Computed values

Crystal	Symmetry	System	Theory	Remark	Result	experimental value
iron digermanide	Fmmm	(110) in-plane biaxial strain of +1%	CHGNet 0.3.0 (machine-learned potential)	-	atomic volume 14 Å³ per atom	-
Co2Ni2GeSi3	Pm	on the lattice of Pt2Ni2GeSi3	r2SCAN	-	calculated energy gap 0.0 eV	-
cubic lanthanum aluminate	Pm-3m	(001) in-plane biaxial strain of -2.25%	PBE+D3	-	calculated energy gap 3.1 eV	unstrained LaAlO3 (perovskite, R-3c): band gap = 5.6 eV
Ge2SSe	-	sheet, +2% uniaxial strain along a shortest lattice vector	rev-vdW-DF2	-	calculated energy gap 1.1 eV	-
Ti2W3	C2/m	-	PBEsol	-	atomic volume 16 Å³ per atom	-
ordered RuGe0.75Sn0.25	R3	-	HSE06	doubtful: the step to a band edge, which was taken from another method's bands, may not hold here	calculated energy gap 0.5 eV	-
Hf3O	R-3c	-	PBEsol	doubtful	density of states N(E) averaged over approximately E_F ± 0.2 eV 0.318 states/eV per atom	-
ZrCo4Ga8	I4/mmm	-	PBE	-	largest on-site spin moment 0.000 Bohr magnetons	-
CaCdF4	P4/mmm	-	GW (G₀W₀@PBEsol)	-	calculated energy gap 7.0 eV	-
ordered Sn0.5Si0.5O2	F222	(001)-plane biaxial strain: -3%, cell clamped out of plane	HSE06@PBE	-	calculated E_g^dir 4.221 eV	-
AlCuNiRu	P4mm	-	RPBE	-	heat of formation -0.2 eV/atom	-
Fe2AlO4	Imma	-	r2SCAN	not the ground state	total magnetic moment per atom 1.3 Bohr magnetons per atom	-
ordered GaP0.5As0.5	Cm	-	PBEsol	-	heat of formation -0.3 eV/atom	-
As2B3GaN2	R3m	-	rev-vdW-DF2	-	atomic volume 11 Å³ per atom	-
AlAuF4	Cmmm	same cell size and shape as AgAlF4	MS2	doubtful	harmonic mean of the directional hole effective masses 1.633 m0	-
LaLuO8V2	I-4m2	-	PET-MAD-S 1.6 (machine-learned potential)	without LO-TO splitting	highest phonon wavenumber at q = 0 (without LO–TO splitting) 865 cm^-1	-
AlRh4SbZr2	R-3m	(0001) in-plane biaxial strain of +1%	r2SCAN	-	lattice constant a 4.530 angstrom; c 22.50 angstrom; density 9.255 g/cm^3; mean distance to the closest neighbouring atom 2.635 angstrom; shortest Sb–X distance (X in the first shell) 2.894 angstrom; maximum first-shell Sb–neighbour separation r_max 3.237 angstrom	-
wurtzite cadmium selenide	P63mc	-	PBE	-	K_0 45 GPa	bulk modulus = 55 GPa
tantalum pentoxide	Pmmn	-	LAK	doubtful: it includes the strain energy of another functional's geometry	heat of formation -3.2 eV/atom	Ta2O5 (phase not stated): formation enthalpy = -2090 kJ/mol (298 K)
cubic germanium telluride	Fm-3m	-	PBEsol	-	atomic volume 26 Å³ per atom	volume = 26.81 Å³/atom (diffraction)
alpha-titanium monoxide	C2/m	(001) in-plane biaxial strain of +1%	r2SCAN	-	lattice constant a 9.413 angstrom; lattice constant b 4.178 angstrom; c 5.806 angstrom; density 4.871 g/cm^3; mean distance to the closest neighbouring atom 2.052 angstrom; shortest O–X distance (X in the first shell) 1.984 angstrom	TiO (C2/m): a = 9.34 Å (diffraction, on the paper's own axes); unstrained TiO (α, monoclinic, C2/m): density = 4.93 g/cm³ (theoretical density)
monoclinic silver carbonate	-	-2.4% [010] uniaxial strain, lateral dimensions fixed	WC	-	E_strained − E_unstrained 3.963 meV atom⁻¹; tension-positive uniaxial stress -4.440 GPa	-
barium zirconium sulfide	P63/mmc	-	PBE	-	atomic volume 26 Å³ per atom	-
Ag2AuNi3	P-3m1	-	PBE	-	total magnetic moment per atom 0.1 Bohr magnetons per atom	-
CsLiPb2Cl6	P4/mmm	at 3 GPa	PBE	-	atomic volume 33 Å³ per atom	-
ordered HfGe0.5Si0.5O4	I-4	-	MACE-MPA-0 (machine-learned potential)	-	atomic volume 10 Å³ per atom	-
rock-salt yttrium monoselenide	-	at 0.5 GPa	PBEsol	-	lattice constant a 5.681 angstrom; density 6.082 g/cm^3; mean distance to the closest neighbouring atom 2.841 angstrom; shortest Y–X distance (X in the first shell) 2.841 angstrom; maximum first-shell Y–neighbour separation r_max 2.841 angstrom; relative volume variation -0.561 %	YSe (Fm-3m) at ambient pressure: a = 5.75 Å (diffraction)
PtS4Ti	P2/m	same cell size and shape as HfPtS4	LDA	-	calculated energy gap 0.2 eV	-
rubidium fluorosulfite	P21/m	-	PBEsol+D3	-	harmonic mean of the directional hole effective masses 3.863 m0	-
AgBeP	P4/nmm	-	PET-OMat-S (machine-learned potential)	-	heat of formation -0.1 eV/atom	-
FeCoPt2	Pmmm	-	EAM (force field)	-	lowest q = 0 optical phonon frequency ν_opt (minus sign if imaginary) 70.32 cm^-1	-
Ge3HfO9Zr2	P-3m1	-	PBE	-	calculated energy gap 1.9 eV	-